Lattice constant c, by material and method

MoSi2-type Zr2Pd: calculated: DFT-PBEsol 10.61 Å; DFT-r2SCAN 10.78 Å | measured: 10.894 Å (MoSi2 type); 10.88 Å (C11b)
B6P (R-3m): calculated: DFT-PBE 11.85 Å; PBE0 11.79 Å; DFT-r2SCAN 11.83 Å; DFT-HSE06 11.78 Å; DFT (LDA) 11.7 Å | measured: 11.84 Å (rhombohedral); 11.85 Å (rhombohedral, hexagonal axes)
CeBiTe (P4/nmm): calculated: DFT-PBEsol 9.142 Å | measured: 9.472 Å (single crystal, 298 K, single-crystal X-ray diffraction)
KCd4P3 (R-3m): calculated: DFT-r2SCAN 35.66 Å; DFT-PBEsol 35.11 Å | measured: 35.381 Å (200 K, diffraction)
Cu3P (P63cm): calculated: DFT-r2SCAN 7.131 Å; DFT-PBEsol 7.099 Å | measured: 7.12 Å (hexagonal)
Rb4CdBr6 (R-3c): calculated: DFT-r2SCAN 16.36 Å | measured: 16.268 Å (diffraction)
Sr5Si3 (I4/mcm): calculated: DFT-PBEsol 15.65 Å; DFT-PBE 15.89 Å | measured: 15.733 Å (298 K, diffraction)
LiCrSe2 (P-3m1): calculated: DFT-PBEsol 6.139 Å; DFT-HSE06 6.255 Å | measured: 6.289 Å (300 K, neutron powder diffraction)
alpha-NiS (P63/mmc): calculated: DFT-r2SCAN 5.215 Å; DFT (LDA) 5.006 Å; DFT-PBE 5.19 Å; PBE0 5.533 Å; DFT-HSE06 5.536 Å | measured: 5.348 Å (NiAs type); 5.31 Å (β, NiAs type)
Ba4PtO6 (R-3c): calculated: DFT-r2SCAN 12.7 Å; DFT-PBEsol 12.68 Å; DFT-HSE06 12.65 Å | measured: 12.617 Å (K4CdCl6 type)
RbLuS2 (R-3m): calculated: DFT-PBEsol 22.65 Å; DFT-PBE 23 Å; DFT-r2SCAN 22.92 Å | measured: 22.818 Å (diffraction); 22.838 Å (X-ray diffraction)
PdCaF6 (R-3): calculated: DFT-r2SCAN 14.66 Å; DFT-PBE 14.63 Å; DFT-PBEsol 14.54 Å | measured: 14.59 Å